DFT results

rhombohedral ordered Sn0.125Si0.875 in R3 by LDA => V/N 19.1 A^3/atom
rhombohedral ordered In0.2Ga0.8P in R3m by HSE06 => V/N 21.4 A^3/atom
tetragonal Mg4S2SeTe in I-42m by LDA => V/N 25.0 A^3/atom
CaMn2As2 in P-3m1, +1% biaxial strain in the (0001) plane by r2SCAN (remark: not the ground state) => V/N 22.8 A^3/atom
trigonal Al2B2P3As in P3m1 by HISS => V/N 16.2 A^3/atom
monoclinic Fr2Na3I2Cl3 in Cm by PBEsol => V/N 35.6 A^3/atom
orthorhombic SnGe4Pb in Imm2, at a pressure of 3 GPa by SevenNet-l3i5 (machine-learned potential) => V/N 27.2 A^3/atom
rutile VO2 in P42/mnm, at 10 GPa by BEEF-vdW => V/N 9.7 A^3/atom; vs measured: VO2 (P42/mnm) at ambient pressure: volume 9.77 Å³/atom (diffraction)
monoclinic B5N3P2 in Cm by PBEsol => V/N 9.9 A^3/atom
tetragonal NiCuAs (nickel copper arsenide) in P4/nmm by r2SCAN => V/N 13.3 A^3/atom
rhombohedral Li7TaO6 (lithium tantalum oxide) in R3, uniaxially strained by -1.2% along [0001] by PBEsol => V/N 9.1 A^3/atom
monoclinic AlPO4 in P2_1, biaxially strained by +1.2% in the (001) plane by r2SCAN => V/N 15.6 A^3/atom; vs measured: unstrained AlPO4 (P3121): volume 12.89 Å³/atom (diffraction)
bcc In by OFR2 => V/N 26.0 A^3/atom; vs measured: In (I4/mmm): volume 26.02 Å³/atom (diffraction)
Zr6PdSi2 in P-62m by rSCAN => V/N 19.9 A^3/atom
orthorhombic CsPbBr3, uniaxially strained by -1.2% along [100] by PBEsol => V/N 36.6 A^3/atom; vs measured: unstrained CsPbBr3 (Pnma): volume 39.83 Å³/atom (diffraction)
monoclinic NaScAs2O7 in C2 by mBEEF => V/N 13.3 A^3/atom
orthorhombic ordered InAs0.8Sb0.2 in Imm2 by LDA => V/N 28.6 A^3/atom
tetragonal ordered Hf0.5Ti0.5Sn2 in I422 by PBEsol => V/N 23.0 A^3/atom
monoclinic SrClI in C2/m by rVV10 => V/N 36.4 A^3/atom
monoclinic Sr2PbSnO6 (strontium lead tin oxide) in P2_1/c by r2SCAN => V/N 14.0 A^3/atom
tetragonal CrFe2ScN (chromium iron scandium nitride) in P4/mmm by GAM => V/N 12.6 A^3/atom
cubic HfAgZn2 intermetallic in F-43m by HSE06 => V/N 16.9 A^3/atom
trigonal HfNb5C3N3 in P3m1 by PBEsol => V/N 10.9 A^3/atom
LaRuSn3 in I4mm by revTPSS => V/N 24.6 A^3/atom; vs measured: LaRuSn3 (Pm-3n): volume 23.34 Å³/atom (diffraction)
tetragonal SrSiN2 in I-42d by PET-MAD-S 1.6 (machine-learned potential) => V/N 13.1 A^3/atom; vs measured: SrSiN2 (P21/c): volume 13.81 Å³/atom (diffraction)
vacancy-ordered double perovskite Rb2SnBr6 by PET-OMat-S (machine-learned potential) => V/N 37.3 A^3/atom
Mo3Nb in Cmcm by PBEsol => V/N 15.8 A^3/atom
cubic Al4PN3 in Pm-3m by HISS => V/N 10.1 A^3/atom
IrCuAl2 in Cmme by PBEsol => V/N 13.2 A^3/atom
rhombohedral Cd5ZnSSe5 in R3, biaxially strained by -0.5% in the (0001) plane by r2SCAN => V/N 27.0 A^3/atom
monoclinic Hf2TiS5Se in Cm, uniaxially strained by +3% along [100] by HSE06+D3(BJ) => V/N 21.0 A^3/atom
rhombohedral TaWMoAs3 (tantalum tungsten molybdenum arsenide) in R3 by PET-OMat-S (machine-learned potential) => V/N 16.8 A^3/atom